YFeO3 (space group P4mm) by HSE06 (remark: not the ground state) => calculated band gap 2.47 eV [lab value: YFeO3 (Pnma): band gap = 2.6 eV (n-type)]
trigonal BaZn₂Bi₂ (space group P-3m1) by HSE12s => calculated band gap 0.00 eV
cubic CsSbN₂ (space group Fd-3m) by LC-ωPBE => calculated band gap 7.09 eV
orthorhombic Cs₂Ag₂ZrSe₄ (space group C222) by DD-RSH-CAM => calculated band gap 3.45 eV
MgCdSeTe (space group P3m1) by GLLB-SC => calculated band gap 1.81 eV
trigonal Mg₂HgZnS₄ (space group P3m1) by HSE06 => calculated band gap 2.16 eV
tetragonal YCu₂Sc₂Te₂O₄ (space group I4/mmm) by rev-vdW-DF2 => calculated band gap 0.00 eV
trigonal In₄Ga₂Se₅S (space group P3m1), under 4 GPa pressure by LDA => calculated band gap 0.33 eV
tetragonal TiFeN (space group P4/nmm), moments alternating up-down-up-down by sX-LDA => calculated band gap 0.00 eV
trigonal PbZn₅S₅Se (space group P3m1), at the lattice parameters of HgZn₅S₅Se by HLE17 => calculated band gap 1.73 eV
ferruccite (sodium fluoborate) by LDA => calculated band gap 8.09 eV
gamma-Cu3Sn (space group Fm-3m), at 16 GPa by HSE06 => calculated band gap 0.00 eV [lab value: Cu3Sn (Cmcm) at ambient pressure: band gap = 0 eV (metallic, no gap)]
orthorhombic MnFe₃PtNi (space group Pmm2), under 5 GPa pressure by HSE06 => calculated band gap 0.00 eV
MgGeS3 (space group C2/c) by SCAN => calculated band gap 1.75 eV
Sr2Au3AlGe4 (space group P-4m2), -0.8% uniaxial strain along [001] by LAK => calculated band gap 0.00 eV
trigonal Na₂PtC₆N₆ (space group P-31m), +1% (0001) biaxial strain by r2SCANh => calculated band gap 6.89 eV
SrRu2GeAs (space group Fmm2), Fmm2 order by PBEsol (remark: doubtful: it relaxed to a cell whose proportions differ from the given one's by over 8%) => calculated band gap 0.00 eV
orthorhombic HfPtGe (space group Pnma), +0.5% (010) biaxial strain by HSE12s => calculated band gap 0.00 eV
tetragonal FeZn₂InN (space group P4/mmm) by rMGGAC (remark: not the ground state) => calculated band gap 0.00 eV
rhombohedral CoPd₅ (space group R32), under 3 GPa pressure by PBEsol+DMFT => calculated band gap 0.00 eV
SrLaZn2Si2 (space group P-3m1), +2.25% biaxial strain in the (0001) plane by HSE06 => calculated band gap 0.00 eV
tetragonal Tl₂FeSnTe₄ (space group I-42m) by r2SCAN => calculated band gap 0.15 eV
RbLiGeF6 (space group P312) by r2SCANh => calculated band gap 8.31 eV
orthorhombic Na₄Cu₂PSb (space group Amm2) by HSE06 => calculated band gap 1.22 eV
cubic Cs₂UI₆ (space group Fm-3m) by MS-B86bl (remark: doubtful) => calculated band gap 0.00 eV
Al3GaSe6 (space group Cm) by HSE06 => calculated band gap 2.96 eV
Ga4SbAs3 (space group Cm) by N12 => calculated band gap 0.00 eV [lab value: GaAs0.75Sb0.25 (alloy, F-43m): band gap = 1.08 eV (film, 300 K, photoemission)]
monoclinic Co₂Pd₂Ni₃ (space group Cm), shear strain of +3% between the [010] and [100] directions by PBEsol => calculated band gap 0.00 eV
orthorhombic Mn₆CoPtNi₄ (space group Amm2) by HSE06 => calculated band gap 0.00 eV
rhombohedral Sc₄AgNi₂Mg (space group R-3m) by BLYP => calculated band gap 0.00 eV
monoclinic C₆H₄BClF₃AsO₂ (space group C2/c) by LDA => calculated band gap 2.88 eV
tetragonal LaZn₂GeSb (space group P4/nmm) by r2SCAN => calculated band gap 0.00 eV